| Formula | Space group | Functional | Volume [Å³ per atom] | measured |
|---|---|---|---|---|
| face-centered cubic lanthanum | - | MACE-MPA-0 (machine-learned potential) | 37 | volume 37.13 Å³/atom (diffraction) |
| SrCaZr2N4 | Imma | r²SCAN | 14 | - |